DFT results

Compound  Symmetry  Case  Theory  Remark  Result  measured
α-cesium chloride  -  under biaxial strain of +0.75% in the (001) plane  HSE06  -  computed Eg^dir 6.609 eV  unstrained CsCl (CsCl type, Pm-3m): band gap = 8.3 eV (mostly low-temperature values)
orthorhombic tridymite (SiO2)  C2221  -2% biaxial strain in the (001) plane  BKS (force field)  without LO-TO splitting  highest Γ-point phonon frequency 1258 1/cm  unstrained SiO2 (rutile (stishovite), P42/mnm): highest zone-centre phonon = 967 cm⁻¹ (Raman scattering)